Calculated properties

crystal	space group	case	method	result	expt.
KCu3S3	P-6m2	-	DFT (r2SCAN)	total magnetic moment per atom 0.0 Bohr magnetons per atom	-
CsWCl6	C2/c	-	a study of an altermagnet's splitting in HSE06 (with r2SCAN+U+rVV10's k-mesh correction)	mean altermagnetic spin-splitting energy calculated with the HSE06 hybrid functional 0.061 eV	-
La3Mg2SbO9	P-3c1	-	DFT (r2SCAN)	enthalpy of formation -3.1 eV atom⁻¹	-
Mg2AlNbO6	R3	-	DFT (r2SCAN)	enthalpy of formation -3.0 eV atom⁻¹	-
Ta4AlGe	I422	-	DFT-PBE	total magnetic moment per atom 0.0 Bohr magnetons per atom	-
Ca2Ni3O6	C2/m	-	r2SCAN+rVV10	largest local moment 1.60 μB; magnetic polarization J 0.00 T; E(lowest non-FM order) − E(FM) -1 meV per magnetic atom	-
PbPtF6	R-3	-	hybrid DFT (HSE06)	computed minimum direct band gap 4.56 eV; mass per unit volume 7.80 g/cm3	PbPtF6 (BaGeF6 type, R-3m): density = 7.98 g/cm³ (powder)
MgF2·5H2O	P-1	-	r2SCAN+D3	volume per atom 8 Å^3/atom	-
Pt2Pb3	P63/mmc	-	DFT (r2SCAN)	bulk modulus K 91 GPa	-
K3TeO3F3	R3	-	r2SCAN+rVV10	enthalpy of formation -2.2 eV atom⁻¹	-
NaLaMgSb2	P21/m	start: HSE06	G0W0@HSE06	minimum direct G0W0 band gap (HSE06 starting point) 1.35 eV; G0W0 offset of the lowest direct gap above the band gap (HSE06 starting point) 0.00 eV	-
antifluorite Na2Te	-	-	r2SCAN+rVV10	mass per unit volume 3.04 g/cm3; energy relative to the most stable decomposition products -202 meV per atom; cohesive energy Ec 2.69 eV atom⁻¹	density = 2.9 g/cm³, cohesive energy = 2.52 eV per atom (heats of formation)
Sr2MnGaO5	Ima2	-	DFT-PBE	mass per unit volume 5.14 g/cm3; energy relative to the most stable decomposition products 10 meV per atom; cohesive energy Ec 5.12 eV atom⁻¹	-
MnMoF6	R-3	-	DFT (r2SCAN)	largest local moment 4.14 μB; magnetic polarization J 0.00 T	-
Th3Ni3As4	I-43d	-	r2SCAN+rVV10	volume per atom 19 Å^3/atom	-
Cs2KAuF6	I4/mmm	-	r2SCAN+rVV10	mass per unit volume 5.11 g/cm3; energy relative to the most stable decomposition products 13 meV per atom; cohesive energy Ec 3.52 eV atom⁻¹	-
CaNi3	R-3m	-	DFT (r2SCAN)	mass per unit volume 6.33 g/cm3; energy relative to the most stable decomposition products -4 meV per atom; cohesive energy Ec 4.13 eV atom⁻¹; N(EF) 0.69 per eV per atom	-
CsTlP2S6	C2	-	r2SCAN+rVV10	volume per atom 27 Å^3/atom	-
CsYMgTe2Se	Cmcm	-	r2SCAN+rVV10	mass per unit volume 4.67 g/cm3; energy relative to the most stable decomposition products 2 meV per atom; cohesive energy Ec 4.05 eV atom⁻¹	-
Ca3SiO5	P4/mmm	NSP calculation	DFT (r2SCAN)	volume per atom 11 Å^3/atom	Ca3SiO5 (Cm): volume = 13.36 Å³/atom (diffraction)
LiCo2InS4	P-3m1	-	r2SCAN+rVV10	volume per atom 18 Å^3/atom	-
MgMn4Se5	I-4	-	r2SCAN+rVV10	total magnetic moment per atom 0.0 Bohr magnetons per atom	-
LaHfF7	P21/m	-	hybrid DFT (HSE06)	computed minimum direct band gap 9.30 eV	-
FrCsTe	P-62m	-	r2SCAN+rVV10	volume per atom 53 Å^3/atom	-
V2MnBC2	Cmcm	-	DFT-PBE	mass per unit volume 6.08 g/cm3; energy relative to the most stable decomposition products 14 meV per atom; cohesive energy Ec 6.60 eV atom⁻¹; N(EF) 0.40 per eV per atom	-
YHSe	P-6m2	-	hybrid DFT (HSE06)	computed minimum direct band gap 2.73 eV; mass per unit volume 5.66 g/cm3; energy relative to the most stable decomposition products -91 meV per atom	-
ordered Cs0.2K0.8Cl	P4/nmm	-	r2SCAN+rVV10	total magnetic moment per atom 0.0 Bohr magnetons per atom	-
KAs2Te	Pnma	-	hybrid DFT (HSE06)	computed VBM–CBM gap 1.4 eV	-
Sr2HfGeO6	P4/mbm	-	r2SCAN+rVV10	computed minimum direct band gap 2.99 eV	-
Ra2LaReO6	Fm-3m	-	hybrid DFT (HSE06)	computed VBM–CBM gap 0.8 eV	-
Be2AlF7	R-3m	-	DFT (r2SCAN)	enthalpy of formation -3.6 eV atom⁻¹	-
SbPO4	P21/m	-	hybrid DFT (HSE06)	computed minimum direct band gap 5.97 eV; mass per unit volume 4.10 g/cm3	density = 4.45 g/cm³ (X-ray density)